compound & space group & system & theory & volume [Å³ per atom] & experimental value \\
\hline
ordered Hf$_{0.5}$Zr$_{0.5}$O$_{2}$ & Cmmm, #65 & +2% [100] uniaxial strain & WC & 12.8 & - \\
MgPtTiO4 & Imma & +2% uniaxial strain along [001] & GGA-PBEsol & 11.9 & - \\
ZnS (zinc sulfide) & P6$_{3}$/mmc, #194 & - & PET-OMAD-S (machine-learned potential) & 16.0 & ZnS (P63mc): volume 19.81 Å³/atom (diffraction) \\
Ba$_{3}$WS$_{6}$ & Fm$\bar{3}$m, #225 & 4.5 GPa & PET-OMAD-S (machine-learned potential) & 26.3 & - \\
rock-salt lead telluride & - & - & r²SCAN+rVV10 & 34.2 & volume 33.90 Å³/atom (diffraction) \\
NbMo$_{7}$N$_{8}$ & P3m1, #156 & - & GGA-PBE & 10.2 & - \\
Ni & Fm-3m & - & AM05 & 10.3 & volume 10.94 Å³/atom (293 K, diffraction) \\
WTaSeTe$_{3}$ & P3m1, #156 & - & vdW-DF2 & 29.4 & - \\